1. AuGa5Te8 in #5, antimony on the tellurium site (Sb_Te) (site 2 of 4), 1-in-16 replacement: DFT-r2SCAN lattice constant a 8.485 Å, lattice constant b 12.02 Å, lattice constant c 8.530 Å, mean distance from the doped site to its 3 nearest neighbours 2.614 Å, change in volume per atom -0.547 %
2. ScNbO4 in #88: DFT-PBEsol lattice constant a 4.980 Å, lattice constant c 10.41 Å, density 5.195 g/cm³, mean distance to the nearest neighbour 1.930 Å, mean distance from Nb to its 4 nearest neighbours 1.886 Å
3. Mg3Au12In in #123, cadmium on the gold site (Cd_Au) (site 4 of 5), 1-in-24 replacement: DFT-r2SCAN lattice constant a 4.100 Å, lattice constant c 16.85 Å, mean distance from the doped site to its 12 nearest neighbours 2.939 Å, change in volume per atom 0.604 %
4. ordered BaGa0.5Al0.5 in #160, copper on the gallium site (Cu_Ga), 1-in-7 replacement: DFT-r2SCAN lattice constant a 4.499 Å, lattice constant c 27.75 Å, mean distance from the doped site to its 3 nearest neighbours 2.558 Å, change in volume per atom -0.301 %
5. Ca3PdAl3Ge2 in P31m: DFT-r2SCAN lattice constant a 6.948 Å, lattice constant c 4.389 Å
6. Fe5WSi4, slab model of the (110) surface, film thickness ~8 Å, plane indexed on the ordered lattice: DFT-PBEsol lattice constant a 3.843 Å, lattice constant b 14.46 Å, mean distance to the nearest neighbour 2.352 Å, height between the outermost atoms 6.040 Å
7. SnTeS4 in Pmn21, In substituting for Te, 1 in 4: r2SCAN+D3(BJ) lattice constant a 3.702 Å, lattice constant b 6.429 Å, lattice constant c 11.86 Å, mean distance from the doped site to its 6 nearest neighbours 2.624 Å, change in volume per atom -1.619 %
8. Hf3Ta3NbC7 in #107, phosphorus on the carbon site (P_C) (site 1 of 7), 7.14% P doping: DFT-r2SCAN lattice constant a 3.247 Å, lattice constant c 32.03 Å, mean distance from the doped site to its 6 nearest neighbours 2.361 Å, change in volume per atom 3.378 %
9. CaAs2 in #11: DFT-r2SCAN lattice constant a 4.428 Å, lattice constant b 3.754 Å, lattice constant c 8.456 Å
10. Ni3C in #182: DFT-r2SCAN lattice constant a 4.538 Å, lattice constant c 4.285 Å
11. 3R-NbSe2: r2SCAN+D3(BJ) lattice constant a 3.456 Å, lattice constant c 19.12 Å, density 6.320 g/cm³, mean distance to the nearest neighbour 2.596 Å, mean distance from Nb to its 6 nearest neighbours 2.597 Å; vs measured: a = 3.45, c = 18.88 Å (3R, phase reported at Nb excess x about 0.11); NbSe2 (hexagonal, P63/mmc): density 6.3 g/cm³ (298 K)
12. Zr2Cu2P3 in #2: DFT-r2SCAN lattice constant a 3.674 Å, lattice constant b 7.001 Å, lattice constant c 9.218 Å
13. Hf3Zr3IrSb2 in #157: DFT-r2SCAN lattice constant a 7.820 Å, lattice constant c 3.655 Å
14. HfPt4Ni3 in #12: DFT-r2SCAN lattice constant a 5.520 Å, lattice constant b 5.519 Å, lattice constant c 7.927 Å
15. WC-type ZrSe in #187: DFT-r2SCAN lattice constant a 3.579 Å, lattice constant c 3.627 Å, density 7.021 g/cm³, mean distance to the nearest neighbour 2.750 Å, mean distance from Se to its 6 nearest neighbours 2.750 Å
16. ScBiRu2O6 in #146, aluminum on the scandium site (Al_Sc), 1-in-4 replacement: DFT-r2SCAN lattice constant a 5.413 Å, lattice constant c 13.83 Å, mean distance from the doped site to its 6 nearest neighbours 1.966 Å, change in volume per atom -1.008 %
17. NpAu2Si2 in I4/mmm: DFT-PBEsol lattice constant a 4.156 Å, lattice constant c 10.35 Å, density 12.76 g/cm³, mean distance to the nearest neighbour 2.556 Å, shortest distance between two atoms 2.280 Å; vs measured: a = 4.248, c = 10.221 Å (diffraction)
18. GaAl3N2Sb2 in #35: DFT-PBEsol lattice constant a 6.252 Å, lattice constant b 8.304 Å, lattice constant c 5.772 Å, density 4.679 g/cm³, mean distance to the nearest neighbour 2.157 Å, mean distance from Sb to its 5 nearest neighbours 2.823 Å
19. LaAg6Al2 in #123, tin on the aluminum site (Sn_Al), 1-in-8 replacement: DFT-r2SCAN lattice constant a 4.556 Å, lattice constant c 8.642 Å, mean distance from the doped site to its 5 nearest neighbours 2.734 Å, change in volume per atom 1.051 %
20. Ti2MoGe6 in #21, tantalum on the titanium site (Ta_Ti), 1-in-8 replacement: DFT-r2SCAN lattice constant a 4.894 Å, lattice constant b 8.499 Å, lattice constant c 6.708 Å, mean distance from the doped site to its 10 nearest neighbours 2.777 Å, change in volume per atom 0.175 %
21. ordered Rb0.5K2.5P in #156, germanium on the phosphorus site (Ge_P) (next to 8 K and 3 Rb), 1-in-6 replacement: DFT-r2SCAN lattice constant a 5.745 Å, lattice constant c 10.36 Å, mean distance from the doped site to its 11 nearest neighbours 3.645 Å, change in volume per atom 3.290 %
22. L10 FePt in #123, nickel on the iron site (Ni_Fe), 1-in-16 replacement: DFT-PBEsol lattice constant a 2.690 Å, lattice constant c 3.704 Å, mean distance from the doped site to its 12 nearest neighbours 2.662 Å, change in volume per atom -0.216 %
23. AuAg5Zn6 in C2/m: DFT-r2SCAN lattice constant a 14.12 Å, lattice constant b 6.156 Å, lattice constant c 4.473 Å, density 10.06 g/cm³, mean distance to the nearest neighbour 2.701 Å, β of the conventional cell 106.6 °
24. Na2MnGeO4 in #7: DFT-r2SCAN lattice constant a 5.403 Å, lattice constant b 5.755 Å, lattice constant c 8.911 Å
25. Cd2Hg2SeTe3 in #25: DFT-r2SCAN lattice constant a 4.578 Å, lattice constant b 9.150 Å, lattice constant c 6.439 Å
26. HfNi6Ga6 in C2/m, Zn substituting for Ga (site 3 of 3), 1 in 12: DFT-r2SCAN lattice constant a 9.462 Å, lattice constant b 8.457 Å, lattice constant c 4.919 Å, mean distance from the doped site to its 6 nearest neighbours 2.464 Å, change in volume per atom -0.145 %
27. BaLa2ZnO5 in I4/mcm: DFT-HSE06 lattice constant a 6.892 Å, lattice constant c 11.59 Å; vs measured: a = 6.909, c = 11.591 Å (diffraction)
28. Ba2LaRuO6 in #2: DFT-r2SCAN (remark: not the ground state) lattice constant a 6.024 Å, lattice constant b 6.026 Å, lattice constant c 6.059 Å
29. SrAgZnSi2 in #119, aluminum on the zinc site (Al_Zn), 1-in-5 replacement: DFT-r2SCAN lattice constant a 4.321 Å, lattice constant c 10.51 Å, mean distance from the doped site to its 4 nearest neighbours 2.603 Å, change in volume per atom 0.320 %
30. SiO2 in #122, gallium on the silicon site (Ga_Si), 1-in-16 replacement: DFT-r2SCAN lattice constant a 4.976 Å, lattice constant c 7.366 Å, mean distance from the doped site to its 4 nearest neighbours 1.813 Å, change in volume per atom 1.814 %
31. SrRhAs in #194: DFT-r2SCAN lattice constant a 4.182 Å, lattice constant c 9.156 Å
32. ordered InP0.5Sb0.5 in #122: DFT-r2SCAN lattice constant a 6.236 Å, lattice constant c 12.38 Å, density 5.276 g/cm³, mean distance to the nearest neighbour 2.639 Å, mean distance from P to its 4 nearest neighbours 2.578 Å